| crystal | symmetry | case | functional | remark | result | lab value |
|---|---|---|---|---|---|---|
| La₂FeAlO₆ | R3̄, #148 | +1.5% biaxial strain in (0001), no Poisson relaxation | DFT-PBE | not the ground state | largest single-site spin moment (m_max) 3.799 μB; elastic strain energy 6.698 meV per atom; avg. in-plane stress (+ = tension) 5.852 GPa | - |
| In₄C₂Ge | R3m, #160 | - | DFT (LDA) | - | volume per atom 19.6 Å3/atom | - |
| TiPBr | P3m1, #156 | -1.5% equibiaxial strain in (0001) | PBE+D3(BJ) | - | wavenumber of the lowest-lying optical phonon at the Brillouin zone centre (negative if imaginary) 120.2 cm^-1 | - |
| B1 zinc oxide | - | +4.5% biaxial strain in (001), no Poisson relaxation | HSE06@PBE | - | calculated smallest direct gap 2.613 eV | unstrained ZnO (wurtzite, P63mc): band gap = 3.4 eV (300 K) |
| ordered Ta₀.₅Nb₀.₅O₂ | Cmmm, #65 | - | MACE-MPA-0 (machine-learned potential) | - | wavenumber of the lowest-lying optical phonon at the Brillouin zone centre (negative if imaginary) 86.35 cm^-1 | - |
| spinel Sc₂MnSe₄ | - | -4.5% axial strain along [001] at fixed cross-section | DFT-PBEsol | - | largest single-site spin moment (m_max) 3.961 μB; elastic strain energy 12.54 meV per atom; uniaxial stress (+ tensile, − compressive) -3.611 GPa | unstrained Sc2MnSe4 (Fd-3m): ordered moment = 3.57 μB (for Mn, 1.25 K, neutron powder diffraction) |
| ordered In₀.₅Al₀.₅Sb | P4̄m2, #115 | - | DFT-PBEsol | - | volume per atom 31.8 Å3/atom | - |
| La₂Au₄CdGe | R3̄m, #166 | +2.4% biaxial strain in (101̄0), no Poisson relaxation | DFT-PBEsol | - | mean NN distance 2.926 Å; shortest center-to-vertex distance in the Au coordination polyhedron 2.862 Å; d_max from Au to its first coordination shell 3.679 Å | - |
| B₆N₅As | P6̄2m, #189 | - | GFN1-xTB (tight binding) | without LO-TO splitting | top zone-centre optical mode 1386 cm^-1 | - |
| germanium selenide | - | atomically thin sheet, ε_biax = +0.8% in plane | DFT-PBEsol | - | E_vac − E_CBM 3.49 eV | - |
| ScGaBN₃ | P3̄m1, #164 | - | DFT (r2SCAN) | - | conduction-band effective mass 0.92 m₀ | - |
| HfTaSi2 | Pmmm | - | PET-OMat-S (machine-learned potential) | without LO-TO splitting | top zone-centre optical mode 370 cm^-1 | - |
| hafnium oxide | Pca2₁, #29 | +1.5% biaxial strain in (001), no Poisson relaxation | DFT-PBEsol | - | mean NN distance 2.083 Å; shortest center-to-vertex distance in the O coordination polyhedron 2.057 Å; d_max from O to its first coordination shell 2.280 Å | - |
| Ga₂NAs | P4̄m2, #115 | - | PBE+D3 | - | volume per atom 17.1 Å3/atom | - |
| ZnPbCl₆ | R3̄, #148 | - | DFT-PBE | - | wavenumber of the lowest-lying optical phonon at the Brillouin zone centre (negative if imaginary) 51.92 cm^-1 | - |
| thallium hexachlorostannate | Fm3̄m, #225 | -3.6% biaxial strain in (001), no Poisson relaxation | DFT-PBEsol | - | calculated band gap 2.01 eV | - |
| GaBNSb | P-6m2 | - | vdW-DF-cx | - | wavenumber of the lowest-lying optical phonon at the Brillouin zone centre (negative if imaginary) -239.1 cm^-1 | - |
| TiBiFe2O6 | C2/m | - | DFT-PBEsol | not the ground state | density 6.423 g/cm3; mean NN distance 1.846 Å; cell parameter a 6.605 Å; unit-cell edge length b 6.180 Å; length of lattice vector c 6.605 Å; angle between the a and c axes of the conventional cell 117.0 ° | - |
| HfVO₄ | P4̄2₁m, #113 | +2% biaxial strain in (001), no Poisson relaxation | DFT-PBEsol | - | average DOS within approximately ±0.4 eV of the Fermi level 0.376 states/eV per atom; spin polarisation in the vicinity of the Fermi level 96.43 %; largest single-site spin moment (m_max) 0.992 μB; elastic strain energy 12.41 meV per atom; avg. in-plane stress (+ = tension) 8.735 GPa | - |
| RuNiAl₂ | P4/mmm, #123 | -1% strain applied along the [100] axis | PET-OMat-S (machine-learned potential) | - | elastic strain energy 0.815 meV per atom; uniaxial stress (+ tensile, − compressive) -1.996 GPa | - |
| ZrTa₃Si₄ | Pmm2, #25 | - | SCAN | - | calculated band gap 0.00 eV | - |
| grattarolaite (Fe₃PO₇) | R3m, #160 | +2.4% equibiaxial strain in (0001) | mBJ | not the ground state | net magnetization 1.36 Bohr magnetons per atom | - |
| wurtzite indium nitride | - | - | r²SCAN+rVV10 | - | elastic modulus C44 49.91 GPa; Poisson's ratio (Voigt–Reuss–Hill average) 0.328; theoretical Vickers hardness (H_v, empirical model) 8.404 GPa; longitudinal wave velocity of the polycrystalline aggregate 5.617 km s⁻¹; v_t (polycrystal) 2.843 km s⁻¹; Debye temperature from elastic constants 380.3 K | Vickers hardness = 11.2 GPa, Debye temperature = 660 K (298 K); InN (P63mc): C44 = 55 GPa (film, grazing-incidence inelastic x-ray scattering) |
| Al₆NAs₅ | P3m1, #156 | - | DFT (LDA) | - | density 3.751 g/cm3; mean NN distance 2.299 Å; cell parameter a 3.854 Å; length of lattice vector c 18.94 Å; average distance from the N site to its 4 nearest neighbors 2.170 Å | - |